PBE run on iron boride (FeB) [Cmcm] finished: density = 6.916 g cm⁻³, average nearest-neighbour interatomic distance = 1.971 Å, a = 2.890 Å, cell length b = 7.516 Å, c = 2.947 Å, mean interatomic distance between iron and its 7 nearest neighbouring atoms = 2.144 Å [experimental value: a = 2.951, b = 7.564, c = 2.953 Å (powder, X-ray diffraction, on the paper's own axes); FeB (orthorhombic, Pnma): density 6.7 g/cm³]
PBE run on Sn4TeSSe2 [P4/mmm], 3 + 3 superlattice finished: c = 36.52 Å
HSE06 run on BiInSeTe2, sheet (remark: doubtful) finished: valence band maximum below the vacuum level = 5.86 eV
LDA run on zirconium titanium selenide (ZrTiSe4) [P-3m1] finished: average volume per atom = 21.9 Å3/atom [experimental value: ZrTiSe4 (P2/m): volume 23.13 Å³/atom (diffraction)]
PBEsol run on Mg2ZnCdHg2Te6 [Pmm2], 1 + 1 superlattice finished: effective mass of electrons = 0.06 mₑ
LDA run on ZrSeTe [C2/m] finished: electronic density of states near the Fermi level (within about 0.4 eV) = 0.249 states/eV per atom
PBE+D3(BJ) run on HfZrSeSTe2 [Pm], 2 + 2 superlattice finished: theoretical VBM–CBM gap = 0.00 eV
MACE-MPA-0 (machine-learned potential) run on BaCaZrNbO6 [Amm2], 2 + 2 superlattice finished: average volume per atom = 14.4 Å3/atom
PET-OMat-S (machine-learned potential) run on Zr2NbNiSi4 [Pm] finished: average volume per atom = 15.9 Å3/atom
r2SCAN run on tantalum niobium nitride (TaNbN2) [Pmm2] finished: electronic density of states near the Fermi level (within about 0.4 eV) = 0.065 states/eV per atom
PET-OMAD-S (machine-learned potential) run on intermetallic AgPtCuAl [P4/mmm], 1 + 1 superlattice finished: ΔHf = -0.40 eV/atom
SevenNet-0 (machine-learned potential) run on defect chalcopyrite CdGa2S4 [I-4] finished: average volume per atom = 23.6 Å3/atom [experimental value: volume 22.37 Å³/atom (diffraction)]
PBE run on Pd2Ni2SeSTe2 [P3m1], 2 + 2 superlattice finished: electronic density of states near the Fermi level (within about 0.4 eV) = 0.609 states/eV per atom
PBE+D3(BJ) run on WS2, sheet, two layers, turned 180°, S over S finished: electron affinity (EA) = 3.84 eV
BLYP run on infinite-layer SrCoO2 finished: ΔHf = -2.04 eV/atom
PBEsol+D3(BJ) run on BiSbTe3, 2D sheet, two layers, parallel, Te over a deeper Te (remark: doubtful) finished: valence band maximum below the vacuum level = 4.84 eV
GLLB-SC run on cadmium magnesium zinc selenide (CdMgZn2Se4) [P-42m] finished: harmonic mean of the directional hole effective masses = 0.352 mₑ
LDA run on Zr4C2SeS [P-3m1], 2 + 2 superlattice finished: average volume per atom = 15.2 Å3/atom
r2SCAN run on Sn2Pb2Se2TeS [P4/mmm], 2 + 2 superlattice finished: ΔHf = -0.46 eV/atom
PBE run on tantalum niobium carbide (TaNbC) [P3m1] finished: electronic density of states near the Fermi level (within about 0.4 eV) = 0.383 states/eV per atom
AM05 run on IrNi2Cu3 [P3m1] finished: electronic density of states near the Fermi level (within about 0.4 eV) = 1.022 states/eV per atom, spin polarization around the Fermi energy = -26.79 %, maximum spin magnetic moment on a single atom = 0.627 μB
r²SCAN+rVV10 run on TaWS4 [P-6m2] finished: theoretical VBM–CBM gap = 0.00 eV
PBEsol run on Zr2S3Te [C2] finished: harmonic mean of the directional hole effective masses = 0.977 mₑ
LAK run on Hf3ZrSi2N2 [Pm] finished: theoretical VBM–CBM gap = 0.00 eV